Calculated properties

Compound; Space group; System; Theory; Remark; Result; expt.
Ag3Co; Imm2; -; MACE-MPA-0 (machine-learned potential); -; wavenumber of the lowest-lying optical phonon at the Brillouin zone centre (negative if imaginary) 62.21 1/cm; -
TaMoSe₃Te; No. 156; -; PBE+D3(BJ); -; volume per atom 21 Å3/atom; -
manganese monosilicide; No. 194; started as wurtzite; DFT-PBEsol; -; ΔEf 0.3 eV atom⁻¹; MnSi (P213): formation enthalpy -14.48 kcal/mol (298 K)
tungsten; -; -; WC; -; "elastic stiffness coefficient c44 149.8 GPa; Poisson's ratio (Hill) 0.293; longitudinal sound velocity vl (polycrystalline) 5.226 km/s; polycrystalline transverse sound velocity 2.828 km/s; Debye temperature from elastic constants 374.8 K"; C44 160.72 GPa (bcc, single crystal, 300 K), Poisson's ratio 0.28 (bcc), longitudinal speed of sound 5410 m/s, transverse speed of sound 2887 m/s (293 K), Debye temperature 400 K (low-temperature value)
cubic strontium hafnate; No. 221; -; MACE-MPA-0+D3(BJ) (machine-learned potential); without LO-TO splitting; highest phonon wavenumber at q = 0 (without LO–TO splitting) 592 1/cm; -
SiTa; I-4m2; -; DFT-PBE; -; ΔEf 0.2 eV atom⁻¹; -
NbTaS₄; No. 160; at 1.5 GPa; DFT (LDA); -; N(E) within ~0.2 eV of EF 0.798 states/eV per atom; -
NiAs-type chromium monotelluride; -; -; DFT-PBE; -; "a 4.128 Å; lattice constant c 6.280 Å; crystallographic density Dx 6.437 g cm⁻³; average nearest-neighbor distance ⟨dNN⟩ 2.854 Å"; a = 3.981, c = 6.211 Å (NiAs type)
orthorhombic zinc silicon nitride; No. 33; -; DFT-PBE; -; volume per atom 11 Å3/atom; -
Al₃Nb₃N₈; No. 6; -; DFT-HSE06; -; computed bandgap energy 1.9 eV; -
Fe3Au; Pm-3m; -; DFT (LDA); -; bulk modulus B0 169 GPa; -
B2 RuAl; Pm-3m; -; DFT-r2SCAN; -; volume per atom 13 Å3/atom; volume 13.39 Å³/atom (diffraction)
AgGaOSe; No. 25; -; PBE+D3(BJ); -; computed bandgap energy 0.0 eV; -
table salt; -; -1% uniaxial strain along [001]; HSE06@PBE; -; computed minimum direct band gap 6.518 eV; unstrained NaCl (Fm-3m): optical gap 7.9 eV (lowest absorption peak)
carbon; No. 227; -; rVV10; -; "Poisson's ratio (Hill) 0.069; Vickers hardness predicted by an empirical model 77.20 GPa; longitudinal sound velocity vl (polycrystalline) 17.85 km/s; polycrystalline transverse sound velocity 12.15 km/s; Debye temperature from elastic constants 2200 K"; Poisson's ratio 0.07 (diamond, CVD), Vickers hardness 10000 kgf/mm² (diamond), longitudinal speed of sound 18.15 km/s (295 K, Voigt-Reuss-Hill average of measured elastic constants), transverse speed of sound 12300 m/s, or 12.3 km/s (diamond), Debye temperature 1860 K (diamond, 3-layer polytype, calorimetric, fitted where Cm = half of 3R)
WReS4; -; sheet, +2% uniaxial strain along a shortest lattice vector; MS2; -; N(E) within ~0.2 eV of EF 0.468 states/eV per atom; -
Ag₅PS₄Cl₂; No. 38; -; PET-OMAD-S (machine-learned potential); -; volume per atom 21 Å3/atom; volume 21.53 Å³/atom (diffraction)
Si3CGe2; P3m1; +2.25% biaxial strain in the (0001) plane; DFT-PBEsol; -; volume per atom 18 Å3/atom; -
NbWSe₄; No. 187; -; PET-MAD-S 1.6 (machine-learned potential); doubtful: it includes the strain energy of another functional's geometry; ΔEf -0.8 eV atom⁻¹; -
ZrWO₅; No. 107; -; r²SCAN+rVV10; -; ΔEf -2.7 eV atom⁻¹; -
CuPt-ordered InGaSb2; R3m; -0.8% biaxial strain in the (0001) plane; PET-MAD-S 1.6 (machine-learned potential); without LO-TO splitting; highest phonon wavenumber at q = 0 (without LO–TO splitting) 206 1/cm; -
zinc metasilicate; No. 12; -0.8% biaxial strain in the (010) plane; rigid-ion Morse (force field); doubtful: it relaxed to a cell whose proportions differ from the given one's by over 8%; "energy difference ΔE with respect to the unstrained lattice 0.856 meV/atom; mean in-plane normal stress in the tension-positive convention -1.553 GPa"; -
Si3C2Ge; Cm; -; DFT-PBEsol; -; "a 17.53 Å; b 3.315 Å; lattice constant c 6.042 Å; crystallographic density Dx 3.620 g cm⁻³; average nearest-neighbor distance ⟨dNN⟩ 1.946 Å; β (conventional cell) 109.0 deg"; -
hcp Cd; P63/mmc; -; DFT-PBE; -; volume per atom 23 Å3/atom; volume 21.59 Å³/atom (diffraction)